formula, space group, system, method, result, experimental value
Nb₂WMo, Pmm2, biaxially strained by +2% in the (001) plane, DFT (PBE), lattice constant a 3.292 Å; lattice constant b 4.658 Å; lattice constant c 8.984 Å; density 11.22 g/cm³; mean distance to the nearest neighbour 2.760 Å; shortest distance from Nb to its first shell of neighbours 2.769 Å, -
Ga₃Al₂N₅, R3m, -, r2SCAN meta-GGA, lattice constant a 3.147 Å; lattice constant c 38.56 Å; density 5.018 g/cm³; mean distance to the nearest neighbour 1.915 Å; shortest distance from Ga to its first shell of neighbours 1.935 Å; longest distance from Ga to its first shell of neighbours 1.963 Å, -
CoAuAg₂, Pmm2, "AFM, alternating (001) planes", DFT (PBEsol), lattice constant a 2.737 Å; lattice constant b 4.663 Å; lattice constant c 4.800 Å; density 12.79 g/cm³; mean distance to the nearest neighbour 2.724 Å, -
ZrSi₂N₄, R3m, biaxially strained by +1.2% in the (0001) plane, DFT (PBEsol), lattice constant a 5.793 Å; density 4.628 g/cm³; mean distance to the nearest neighbour 1.869 Å; longest distance from N to its first shell of neighbours 2.158 Å, -
InGa₂AlO₆, R3, -, DFT-LDA, lattice constant a 5.027 Å; lattice constant c 13.46 Å; density 6.383 g/cm³; mean distance to the nearest neighbour 1.917 Å, -
In₃GaSe₂S₂, R3m, biaxially strained by -1.5% in the (0001) plane, PBE+D3(BJ), lattice constant a 3.828 Å; lattice constant c 49.02 Å; density 5.096 g/cm³; mean distance to the nearest neighbour 2.539 Å; shortest distance from In to its first shell of neighbours 2.524 Å; longest distance from In to its first shell of neighbours 2.786 Å, -
ZrTiN2, P4/mmm, -0.5% uniaxial strain along [001], DFT (PBE), lattice constant a 3.150 Å; lattice constant c 4.407 Å; density 6.344 g/cm³; mean distance to the nearest neighbour 2.204 Å; shortest distance from Ti to its first shell of neighbours 2.204 Å; longest distance from Ti to its first shell of neighbours 2.228 Å, -
SnWO₅, Pmn2₁, +3% strain applied along the [100] axis, DFT (PBE), lattice constant a 3.931 Å; lattice constant b 3.888 Å; lattice constant c 13.42 Å; density 6.196 g/cm³; mean distance to the nearest neighbour 1.902 Å; shortest distance from Sn to its first shell of neighbours 1.950 Å, -
C, Fd-3m, at 1.5 GPa, DFT-LDA, lattice constant a 3.529 Å; density 3.632 g/cm³; mean distance to the nearest neighbour 1.528 Å; mean distance from the C site to its 4 nearest neighbours 1.528 Å, "C (cubic, Fd-3m) at ambient pressure: density 3.51 g/cm³; C (diamond, Fd-3m) at ambient pressure: a = 3.567 Å (300 K)"
TiBiSc₂O₆, R32, -, DFT (PBE), lattice constant a 5.618 Å; lattice constant c 14.15 Å; density 5.702 g/cm³; mean distance to the nearest neighbour 2.011 Å, -
Ta₃NbCo₈, R3m, biaxially strained by +3% in the (0001) plane, DFT (PBE), lattice constant a 4.894 Å; lattice constant c 22.80 Å; density 11.66 g/cm³; mean distance to the nearest neighbour 2.490 Å; shortest distance from Nb to its first shell of neighbours 2.738 Å; longest distance from Nb to its first shell of neighbours 2.953 Å, -
rutile VO2, P42/mnm, -, DFT (PBEsol), lattice constant a 4.554 Å; lattice constant c 2.816 Å; density 4.717 g/cm³; mean distance to the nearest neighbour 1.913 Å, "a = 4.54 Å (rutile, X-ray diffraction), density 4.65 g/cm³ (C4 (rutile type))"
hcp copper, P6₃/mmc, biaxially strained by -1.2% in the (112̄0) plane, DFT (PBEsol), lattice constant a 2.509 Å; lattice constant c 4.069 Å; density 9.397 g/cm³; mean distance to the nearest neighbour 2.500 Å; shortest distance from Cu to its first shell of neighbours 2.500 Å; longest distance from Cu to its first shell of neighbours 2.555 Å, unstrained Cu (Fm-3m): density 8940 kg/m³ (annealed)
CrN (chromium mononitride), P6̄m2, biaxially strained by +2.4% in the (112̄0) plane, DFT (PBE), lattice constant a 2.722 Å; lattice constant c 2.659 Å; density 6.537 g/cm³; mean distance to the nearest neighbour 2.038 Å; shortest distance from Cr to its first shell of neighbours 2.038 Å; longest distance from Cr to its first shell of neighbours 2.069 Å, "unstrained CrN (fcc, Fm-3m): density 6.14 g/cm³"
Ge5SnN8, Pm, -, DFT (PBE), lattice constant a 8.198 Å; lattice constant b 3.170 Å; lattice constant c 8.284 Å; density 5.252 g/cm³; mean distance to the nearest neighbour 1.867 Å; β of the conventional cell 119.3 °, -
PtNi₃GeSi₃, Pm, -, DFT (PBEsol), lattice constant a 5.232 Å; lattice constant b 3.449 Å; lattice constant c 5.737 Å; density 8.470 g/cm³; mean distance to the nearest neighbour 2.319 Å; β of the conventional cell 90.17 °, -
Rb2CaHfSe4, C2/m, -, DFT (PBEsol), lattice constant a 15.78 Å; lattice constant b 4.042 Å; lattice constant c 7.214 Å; density 5.169 g/cm³; mean distance to the nearest neighbour 2.873 Å; β of the conventional cell 99.93 °, -
Nb2AsP3, Cm, -, DFT (PBE), lattice constant a 9.008 Å; lattice constant b 3.309 Å; lattice constant c 7.661 Å; density 5.858 g/cm³; mean distance to the nearest neighbour 2.516 Å; β of the conventional cell 118.6 °, -
Nb₃VSe₆, P6₃22, +2.25% strain applied along the [11̄00] axis, DFT (PBEsol), lattice constant a 6.056 Å; lattice constant c 12.49 Å; density 6.816 g/cm³; mean distance to the nearest neighbour 2.528 Å; shortest distance from Se to its first shell of neighbours 2.499 Å; longest distance from Se to its first shell of neighbours 2.618 Å, -
tetragonal BaTiO3, P4mm, +0.8% uniaxial strain along [001], DFT (PBE), lattice constant a 3.990 Å; lattice constant c 4.261 Å; density 5.709 g/cm³; mean distance to the nearest neighbour 2.091 Å; shortest distance from Ba to its first shell of neighbours 2.820 Å; longest distance from Ba to its first shell of neighbours 3.020 Å, "unstrained BaTiO3 (P4mm): density 6.02 g/cm³ (300 K); unstrained BaTiO3 (ferroelectric tetragonal perovskite, P4mm): a = 3.992, c = 4.036 Å (300 K)"
ScAsSe₂Te, -, free-standing 2D crystal, DFT (PBEsol), lattice constant a 3.881 Å; mean distance to the nearest neighbour 2.707 Å; height between the outermost atoms 6.388 Å, -
Sn₃GeO₄, Cm, at 3 gigapascals, rVV10, lattice constant a 4.928 Å; lattice constant b 4.693 Å; lattice constant c 11.35 Å; density 6.232 g/cm³; mean distance to the nearest neighbour 2.087 Å; shortest distance from Ge to its first shell of neighbours 1.938 Å, -
Bi₃Se₄Br, C2/m, -1.6% strain applied along the [010] axis, DFT (PBEsol), lattice constant a 20.60 Å; lattice constant b 3.992 Å; lattice constant c 11.99 Å; density 7.621 g/cm³; mean distance to the nearest neighbour 2.814 Å; shortest distance from Se to its first shell of neighbours 2.724 Å, -
Sn2GeSi, Cm, -, DFT (PBE), lattice constant a 22.41 Å; lattice constant b 4.324 Å; lattice constant c 7.111 Å; density 4.888 g/cm³; mean distance to the nearest neighbour 2.553 Å; β of the conventional cell 90.01 °, -
LiCuCl₂, R3̄m, at 9 gigapascals, r2SCAN meta-GGA, lattice constant a 3.466 Å; lattice constant c 16.70 Å; density 4.054 g/cm³; mean distance to the nearest neighbour 2.431 Å; shortest distance from Cl to its first shell of neighbours 2.425 Å; longest distance from Cl to its first shell of neighbours 2.450 Å, -
kesterite CZTSe, I4̄, biaxially strained by -0.75% in the (001) plane, DFT (PBEsol), lattice constant a 5.616 Å; lattice constant c 11.43 Å; density 5.779 g/cm³; mean distance to the nearest neighbour 2.414 Å; shortest distance from Se to its first shell of neighbours 2.379 Å; longest distance from Se to its first shell of neighbours 2.587 Å, "Cu2ZnSnSe4 (tetragonal, I-4): density 5.671 g/cm³ (single crystal, grown by Bridgman method, X-ray density); unstrained Cu2ZnSnSe4 (I-4): a = 5.694, c = 11.353 Å (300 K, powder XRD)"
CaZn₂P₂, P3̄m1, biaxially strained by +1.5% in the (112̄0) plane, DFT (PBEsol), lattice constant a 4.025 Å; lattice constant c 6.833 Å; density 4.078 g/cm³; mean distance to the nearest neighbour 2.513 Å; shortest distance from Zn to its first shell of neighbours 2.412 Å; longest distance from Zn to its first shell of neighbours 2.524 Å, "unstrained CaZn2P2 (P-3m1): a = 4.038, c = 6.836 Å (diffraction)"
Zn₂GeSiN₄, Pc, +1% strain applied along the [001] axis, DFT (PBEsol), lattice constant a 5.102 Å; lattice constant b 6.309 Å; lattice constant c 5.390 Å; density 5.503 g/cm³; mean distance to the nearest neighbour 1.847 Å; shortest distance from Ge to its first shell of neighbours 1.845 Å, -
CaFe2HfO6, R32, -, DFT (PBEsol), lattice constant a 5.328 Å; lattice constant c 12.41 Å; density 6.960 g/cm³; mean distance to the nearest neighbour 1.962 Å; shortest distance from O to its first shell of neighbours 1.884 Å; longest distance from O to its first shell of neighbours 2.014 Å, -
Ga2AlNP2, Imm2, at 20 GPa, DFT (PBE), lattice constant a 3.516 Å; lattice constant b 3.548 Å; lattice constant c 14.19 Å; density 4.549 g/cm³; mean distance to the nearest neighbour 2.078 Å; shortest distance from P to its first shell of neighbours 2.214 Å, -
Ti4B3C, Pm, -, DFT (PBE), lattice constant a 4.537 Å; lattice constant b 2.985 Å; lattice constant c 6.065 Å; density 4.769 g/cm³; mean distance to the nearest neighbour 2.045 Å; β of the conventional cell 90.00 °, -
CdMgSSe, P3m1, +1% biaxial strain in the (11-20) plane, DFT (PBE), lattice constant a 4.236 Å; lattice constant c 13.83 Å; density 3.869 g/cm³; mean distance to the nearest neighbour 2.570 Å; shortest distance from Cd to its first shell of neighbours 2.574 Å; longest distance from Cd to its first shell of neighbours 2.643 Å, -